{"compound": "tetragonal SrCuO2", "system": "kelvin: 600", "method": "PBEsol+DMFT at 600 K, paramagnetic", "long-time local moment from DMFT [μB]": 0.2, "largest equal-time local moment along one axis in DMFT [μB]": 0.75}
{"compound": "orthorhombic InIrS", "space_group": "Pmn2_1", "method": "r2SCAN", "bulk modulus B0 [GPa]": 121}
{"compound": "Ti3PdO", "space_group": "Pm-3m", "method": "PBE", "E_form [eV/atom]": -1.3}
{"compound": "gillespite-type BaCrSi4O10", "experimental value": "volume 14.23 Å³/atom (diffraction)", "method": "r2SCAN+U", "atomic volume [Å³ per atom]": 14}
{"compound": "monoclinic Y(CO3)(OH)·H2O", "space_group": "P2_1", "method": "r2SCAN+rVV10", "magnetization M [μ_B/atom]": 0.0}
{"compound": "monoclinic Li2Ni3CoO8", "space_group": "Cm", "method": "r2SCAN+U", "atomic volume [Å³ per atom]": 9}
{"compound": "orthorhombic Mn4FeCo7Si4", "space_group": "Amm2", "method": "r2SCAN", "crystallographic density Dx [g cm⁻³]": 7.66, "signed distance to the hull of all other phases (positive above) [meV/atom]": 20, "cohesive energy (E_coh) [eV/atom]": 4.78, "electronic DOS g(EF) [per eV per atom]": 0.34}
{"compound": "Er2HgSb2", "space_group": "P4/nmm", "system": "no spin", "method": "r2SCAN", "atomic volume [Å³ per atom]": 28}